compound & symmetry & system & observed & functional & result \\
\hline
gallium oxide Ga3O4 & Fd-3m, no. 227 & +0.8% uniaxial strain along [001] & - & GGA-PBE & D_calc 5.669 g cm⁻³; average nearest-neighbor distance ⟨d_NN⟩ 2.049 Å; shortest Ga–neighbor distance in the first coordination shell 2.048 Å; longest Ga bond length in the first coordination shell 2.062 Å; avg. transverse strain ε_T -0.291 % \\
CoAl2 intermetallic & I4/mmm, no. 139 & - & - & GGA-PBE & D_calc 4.848 g cm⁻³; average nearest-neighbor distance ⟨d_NN⟩ 2.506 Å; lattice parameter a 3.044 Å; lattice parameter c 8.346 Å; mean distance d_avg of the 10 nearest atoms from the Co site 2.583 Å \\
ScZr2Al intermetallic & Fm-3m, no. 225 & - & - & GGA-PBE & D_calc 5.012 g cm⁻³; average nearest-neighbor distance ⟨d_NN⟩ 3.014 Å; lattice parameter a 6.960 Å; mean distance d_avg of the 8 nearest atoms from the Sc site 3.014 Å \\
stannite-type CZTSe & - & - & density = 5.67 g/cm³ (stannite, 298 K), a = 5.688, c = 11.341 Å (stannite, 300 K) & GGA-PBEsol & D_calc 5.731 g cm⁻³; average nearest-neighbor distance ⟨d_NN⟩ 2.420 Å; lattice parameter a 5.666 Å; lattice parameter c 11.32 Å; mean distance d_avg of the 4 nearest atoms from the Zn site 2.462 Å \\
scandium calcium tantalum oxide ScCa2TaO6 & Pmm2, no. 25 & - & - & GGA-PBE & D_calc 4.930 g cm⁻³; average nearest-neighbor distance ⟨d_NN⟩ 2.030 Å; lattice parameter a 3.994 Å; lattice parameter b 8.060 Å; lattice parameter c 4.207 Å; mean distance d_avg of the 6 nearest atoms from the Ca site 2.544 Å \\
potassium yttrium palladium oxide KYPdO3 & Imm2, no. 44 & - & - & GGA-PBEsol & D_calc 5.718 g cm⁻³; average nearest-neighbor distance ⟨d_NN⟩ 2.104 Å; lattice parameter a 3.405 Å; lattice parameter b 3.925 Å; lattice parameter c 12.27 Å; mean distance d_avg of the 4 nearest atoms from the Pd site 2.018 Å \\
ordered HgSe0.5Te0.5 & P4/mmm, no. 123 & - & - & GGA-PBEsol & D_calc 10.04 g cm⁻³; average nearest-neighbor distance ⟨d_NN⟩ 2.927 Å; lattice parameter a 4.139 Å; lattice parameter c 5.869 Å; mean distance d_avg of the 6 nearest atoms from the Hg site 2.929 Å \\
Be3TlPBi2 & P-6m2, no. 187 & - & - & GGA-PBE & D_calc 7.175 g cm⁻³; average nearest-neighbor distance ⟨d_NN⟩ 2.474 Å; lattice parameter a 3.702 Å; lattice parameter c 13.27 Å; mean distance d_avg of the 12 nearest atoms from the Tl site 3.709 Å \\
TlAlPAs & P3m1, no. 156 & - & - & r²SCAN & D_calc 5.575 g cm⁻³; average nearest-neighbor distance ⟨d_NN⟩ 2.489 Å; lattice parameter a 4.122 Å; lattice parameter c 20.48 Å; mean distance d_avg of the 4 nearest atoms from the Tl site 2.605 Å \\
ordered Cd0.5Hg0.5Se & R3m, no. 160 & - & - & r²SCAN & D_calc 6.673 g cm⁻³; average nearest-neighbor distance ⟨d_NN⟩ 2.666 Å; lattice parameter a 4.364 Å; lattice parameter c 21.32 Å; minimum distance from Hg to any other atom 2.677 Å \\
scandium indium gallium oxide ScInGa2O6 & R3, no. 146 & R3 order with 50% unlike pairs & - & GGA-PBEsol & D_calc 6.000 g cm⁻³; average nearest-neighbor distance ⟨d_NN⟩ 1.986 Å; lattice parameter a 5.208 Å; lattice parameter c 27.94 Å \\
potassium sodium chloride K2NaCl3 & P-3m1, no. 164 & P-3m1 order with 17% unlike pairs & - & GGA-PBE & D_calc 1.974 g cm⁻³; average nearest-neighbor distance ⟨d_NN⟩ 3.062 Å; lattice parameter a 4.338 Å; lattice parameter c 21.43 Å \\
CoGa2O4 (cobalt gallate) & Fd-3m, no. 227 & +2% uniaxial strain along [110] & - & GGA-PBE & D_calc 5.737 g cm⁻³; average nearest-neighbor distance ⟨d_NN⟩ 2.001 Å; shortest Co–neighbor distance in the first coordination shell 1.991 Å; longest Co bond length in the first coordination shell 2.005 Å; avg. transverse strain ε_T -0.609 % \\
ordered SnTe0.75Se0.25 & R3m, no. 160 & - & - & GGA-PBEsol & D_calc 6.394 g cm⁻³; average nearest-neighbor distance ⟨d_NN⟩ 2.975 Å; lattice parameter a 8.795 Å; lattice parameter c 10.89 Å; mean distance d_avg of the 6 nearest atoms from the Sn site 3.125 Å \\
BiSbSe3 & Immm, no. 71 & - & - & r²SCAN & D_calc 6.815 g cm⁻³; average nearest-neighbor distance ⟨d_NN⟩ 2.866 Å; lattice parameter a 4.151 Å; lattice parameter b 6.005 Å; lattice parameter c 22.20 Å; mean distance d_avg of the 6 nearest atoms from the Se site 3.047 Å \\
TaCrMo2P4 & Pmm2 & - & - & r²SCAN & D_calc 7.991 g cm⁻³; average nearest-neighbor distance ⟨d_NN⟩ 2.424 Å; lattice parameter a 3.167 Å; lattice parameter b 3.227 Å; lattice parameter c 11.16 Å; mean distance d_avg of the 6 nearest atoms from the Cr site 2.384 Å \\
ruthenium niobium oxide RuNbO4 & Cmmm, no. 65 & - & - & GGA-PBE & D_calc 6.233 g cm⁻³; average nearest-neighbor distance ⟨d_NN⟩ 2.014 Å; lattice parameter a 6.698 Å; lattice parameter b 6.736 Å; lattice parameter c 3.047 Å; mean distance d_avg of the 6 nearest atoms from the Ru site 2.036 Å \\
ordered CoSi0.5Ge0.5 & Pmc21, no. 26 & - & - & GGA-PBE & D_calc 7.295 g cm⁻³; average nearest-neighbor distance ⟨d_NN⟩ 2.310 Å; lattice parameter a 3.044 Å; lattice parameter b 6.085 Å; lattice parameter c 5.372 Å; mean distance d_avg of the 10 nearest atoms from the Co site 2.544 Å \\
ScSb3Se3Te3 & R3m, no. 160 & - & - & PBE+D3(BJ) & D_calc 6.068 g cm⁻³; average nearest-neighbor distance ⟨d_NN⟩ 2.876 Å; lattice parameter a 4.095 Å; lattice parameter c 58.22 Å; mean distance d_avg of the 6 nearest atoms from the Sc site 2.916 Å \\
FeZrN2Cl & F222, no. 22 & - & - & GGA-PBEsol & D_calc 4.760 g cm⁻³; average nearest-neighbor distance ⟨d_NN⟩ 2.007 Å; lattice parameter a 5.068 Å; lattice parameter b 5.114 Å; lattice parameter c 11.34 Å; mean distance d_avg of the 2 nearest atoms from the Fe site 1.810 Å \\
InMn2AlSn2 intermetallic & P4mm, no. 99 & spins alternating (100) planes & - & GGA-PBE & D_calc 6.754 g cm⁻³; average nearest-neighbor distance ⟨d_NN⟩ 2.765 Å \\
Pb2NiWO6 & Fm-3m & +2% uniaxial strain along [001] & - & r²SCAN & D_calc 9.896 g cm⁻³; average nearest-neighbor distance ⟨d_NN⟩ 2.110 Å; shortest Pb–neighbor distance in the first coordination shell 2.793 Å; longest Pb bond length in the first coordination shell 2.829 Å; avg. transverse strain ε_T -0.641 % \\
ordered Ga0.875Al0.125Sb & P-4m2, no. 115 & - & - & GGA-PBEsol & D_calc 5.402 g cm⁻³; average nearest-neighbor distance ⟨d_NN⟩ 2.648 Å; lattice parameter a 4.329 Å; lattice parameter c 24.42 Å; mean distance d_avg of the 4 nearest atoms from the Sb site 2.649 Å \\
ordered In1.5Ga0.5O3 & R3, no. 146 & - & - & GGA-PBE & D_calc 6.827 g cm⁻³; average nearest-neighbor distance ⟨d_NN⟩ 2.077 Å; lattice parameter a 5.455 Å; lattice parameter c 14.45 Å; mean distance d_avg of the 6 nearest atoms from the Ga site 2.057 Å \\
ordered Cd0.625Zn0.375Te & Cm, no. 8 & - & - & GGA-PBE & D_calc 5.496 g cm⁻³; average nearest-neighbor distance ⟨d_NN⟩ 2.749 Å; lattice parameter a 29.92 Å; lattice parameter b 4.558 Å; lattice parameter c 7.915 Å; lattice parameter β (conventional cell) 95.19 ° \\
B2NSb & Amm2 & - & - & r2SCAN+D3(BJ) & D_calc 3.851 g cm⁻³; average nearest-neighbor distance ⟨d_NN⟩ 1.722 Å; lattice parameter a 6.703 Å; lattice parameter b 2.689 Å; lattice parameter c 22.59 Å; mean distance d_avg of the 3 nearest atoms from the Sb site 2.379 Å \\
NbPtSe2Te2 & Pm, no. 6 & - & - & PBE+D3(BJ) & D_calc 8.537 g cm⁻³; average nearest-neighbor distance ⟨d_NN⟩ 2.631 Å; lattice parameter a 5.981 Å; lattice parameter b 3.681 Å; lattice parameter c 6.194 Å; lattice parameter β (conventional cell) 90.62 ° \\
AgAu5AlSn intermetallic & R3m, no. 160 & - & - & GGA-PBEsol & D_calc 14.49 g cm⁻³; average nearest-neighbor distance ⟨d_NN⟩ 2.771 Å; lattice parameter a 4.619 Å; lattice parameter c 23.04 Å; average first-shell bond length around the Au site 2.969 Å \\
cobalt palladium silicide CoPd3Si4 & P4mm, no. 99 & - & - & GGA-PBE & D_calc 7.452 g cm⁻³; average nearest-neighbor distance ⟨d_NN⟩ 2.419 Å; lattice parameter a 3.303 Å; lattice parameter c 10.02 Å; mean distance d_avg of the 6 nearest atoms from the Co site 2.434 Å \\
GaIn5N6 & Amm2 & - & - & r²SCAN & D_calc 7.063 g cm⁻³; average nearest-neighbor distance ⟨d_NN⟩ 2.100 Å; lattice parameter a 4.850 Å; lattice parameter b 3.674 Å; lattice parameter c 19.21 Å; mean distance d_avg of the 5 nearest atoms from the In site 2.260 Å \\
indium aluminum oxide InAlO3 & C2/m, no. 12 & - & - & LDA & D_calc 5.934 g cm⁻³; average nearest-neighbor distance ⟨d_NN⟩ 1.911 Å; lattice parameter a 11.13 Å; lattice parameter b 3.027 Å; lattice parameter c 6.495 Å; lattice parameter β (conventional cell) 103.9 ° \\
NbAs & I41md & - & density = 7.93 g/cm³ (tetragonal), a = 3.45, c = 11.671 Å (single crystal, 295 K, single-crystal X-ray diffraction) & GGA-PBE & D_calc 7.858 g cm⁻³; average nearest-neighbor distance ⟨d_NN⟩ 2.633 Å; lattice parameter a 3.471 Å; lattice parameter c 11.78 Å; mean distance d_avg of the 6 nearest atoms from the As site 2.635 Å \\